{"compound": "Ag2BeSe4Sn", "space_group": "I-42m", "system": "-1% equibiaxial strain in (001)", "method": "PBEsol", "cell volume per atom [Å³/atom]": 24}
{"compound": "C6Ti2V3W", "space_group": "C2/m", "system": "in the Nb3WTi2C6 lattice", "method": "PBEsol", "density of states within about 0.4 eV of the Fermi energy [states/eV per atom]": 0.495}
{"compound": "Al2NP", "space_group": "R3m", "system": "+0.8% biaxial strain in the (10-10) plane", "method": "HSE06+D3(BJ)", "calculated direct band gap [eV]": 0.174}
{"compound": "Hf2CN4", "space_group": "P-3m1", "system": "+1% biaxial strain in the (0001) plane", "method": "PET-OMat-S+D3(BJ) (machine-learned potential)", "cell volume per atom [Å³/atom]": 12}
{"compound": "RbSc2Se4Tl", "space_group": "P-6m2", "method": "PBEsol", "direction-averaged hole mass mh (harmonic mean) [m_0]": 0.469}
{"compound": "Mg2Co2Ga3", "space_group": "C2/m", "method": "SevenNet-l3i5 (machine-learned potential)", "cell volume per atom [Å³/atom]": 16}
{"compound": "Hg7S2Te5", "space_group": "R3m", "method": "BEEF-vdW", "formation energy per atom [eV atom⁻¹]": 0.0}
{"compound": "F5FrKMn", "space_group": "Pmmm", "system": "+3.6% [001]/[100] shear strain", "method": "HSE06", "average nearest-neighbor distance ⟨dNN⟩ [angstrom]": 2.181, "distance from francium to the closest atom in its first coordination shell [angstrom]": 3.146, "largest Fr–ligand distance in the first coordination shell [angstrom]": 3.346}
{"compound": "AgCuF2", "space_group": "Pmma", "method": "SevenNet-0 (machine-learned potential)", "remark": "doubtful: it relaxed to a cell whose proportions differ from the given one's by over 8%; without LO-TO splitting", "maximum zone-center phonon frequency (no LO-TO splitting) [cm-1]": 378}
{"compound": "Ag2Ca2Ga7La", "space_group": "R-3m", "system": "in the Ca2LaAg2Al7 lattice", "method": "r2SCAN", "calculated E_gap [eV]": 0.0}
{"compound": "AsCd2CsRbSb", "space_group": "P4mm", "method": "PBEsol", "cell volume per atom [Å³/atom]": 32}
{"compound": "Au3Co3Mn2", "space_group": "Pmmm", "method": "MACE-MPA-0 (machine-learned potential)", "formation energy per atom [eV atom⁻¹]": 0.1}
{"compound": "Au3Mo4O12", "space_group": "Im-3", "system": "+2% equibiaxial strain in (001)", "method": "PET-OMat-S (machine-learned potential)", "strain energy Es [meV/atom]": 8.311, "mean in-plane normal stress in the tension-positive convention [GPa]": 5.291}
{"compound": "Al3AsGa2Sb4", "space_group": "Cm", "system": "uniaxially strained by -2% along [010]", "method": "PBEsol", "calculated direct band gap [eV]": 0.362}
{"compound": "AsGaInSb", "space_group": "Cm", "system": "at 1.5 GPa", "method": "PBEsol", "calculated E_gap [eV]": 0.0}
{"compound": "Hg3RbNa2BiAs", "space_group": "P3m1", "method": "r2SCAN", "formation energy per atom [eV atom⁻¹]": -0.2}
{"compound": "beta1-Ni3Si", "system": "+3.6% [110]/[001] shear strain", "method": "PBEsol+DMFT", "long-time d-shell moment in the paramagnet (maximum over sites) [μB]": 0.075, "largest instantaneous d-electron local moment [μB]": 1.002, "mass enhancement factor": 1.484}
{"compound": "BiCo2MgO6", "space_group": "R3", "system": "at 4 GPa", "method": "r2SCAN", "cell volume per atom [Å³/atom]": 10}
{"compound": "alpha-TeVO4", "space_group": "P21/c", "system": "+0.5% biaxial strain in the (100) plane", "method": "r2SCAN", "cell volume per atom [Å³/atom]": 13, "experiment": "unstrained TeVO4 (P21/c): volume 13.41 Å³/atom (diffraction)"}
{"compound": "GaSe5SrTa", "space_group": "C2/c", "method": "MACE-MPA-0 (machine-learned potential)", "remark": "without LO-TO splitting", "maximum zone-center phonon frequency (no LO-TO splitting) [cm-1]": 246}
{"compound": "Br2IRb", "space_group": "R-3m", "system": "uniaxially strained by +2.4% along [0001]", "method": "HSE06", "calculated E_gap [eV]": 3.0}
{"compound": "F8Ga2Hf", "space_group": "C2/m", "method": "PBEsol", "formation energy per atom [eV atom⁻¹]": -2.9}
{"compound": "ordered Si0.125Ge0.875", "space_group": "P-4m2", "method": "TASK", "calculated E_gap [eV]": 0.8}
{"compound": "C17H13F3O5S", "space_group": "P-1", "system": "at 0.5 GPa", "method": "r2SCAN+D3(BJ)", "remark": "without LO-TO splitting", "maximum zone-center phonon frequency (no LO-TO splitting) [cm-1]": 3244}
{"compound": "NbS4Y", "space_group": "I41/a", "method": "PBEsol", "formation energy per atom [eV atom⁻¹]": -1.3}
{"compound": "Nb4SnC3", "space_group": "P63/mmc", "method": "r2SCAN", "density of states within about 0.4 eV of the Fermi energy [states/eV per atom]": 0.403}
{"compound": "ordered In0.5Ga0.5As", "space_group": "P3m1", "system": "in the InGaP2 lattice", "method": "optB88-vdW", "frequency of the lowest Γ-point optical mode (negative values denote imaginary frequencies) [cm-1]": 40.36}
{"compound": "Rh6Pt", "space_group": "C2/m", "method": "PBEsol", "remark": "without LO-TO splitting", "maximum zone-center phonon frequency (no LO-TO splitting) [cm-1]": 224}
{"compound": "Al2LiNaSe4", "space_group": "Amm2", "method": "HSE06", "density [g/cm^3]": 3.330, "average nearest-neighbor distance ⟨dNN⟩ [angstrom]": 2.474}
{"compound": "Mn5Sc4W", "space_group": "P4/mmm", "system": "FM spin arrangement", "method": "rVV10", "density of states within about 0.4 eV of the Fermi energy [states/eV per atom]": 1.188, "spin polarisation near the Fermi level [%]": -50.32, "maximum local spin moment [μB]": 2.053}
{"compound": "Fe5Pd4Ru", "space_group": "Cmmm", "system": "-2% equibiaxial strain in (100)", "method": "PBEsol", "calculated E_gap [eV]": 0.0}
{"compound": "Co4CuPt5", "space_group": "P4/mmm", "method": "PBEsol", "density of states within about 0.2 eV of the Fermi energy [states/eV per atom]": 1.018, "spin polarisation near the Fermi level [%]": -57.47, "maximum local spin moment [μB]": 1.872, "element-resolved orbital moment for the most magnetic element [μB]": 0.080, "G_Hill [GPa]": 115.6, "isotropic Young's modulus in the Voigt–Reuss–Hill (VRH) scheme [GPa]": 299.9}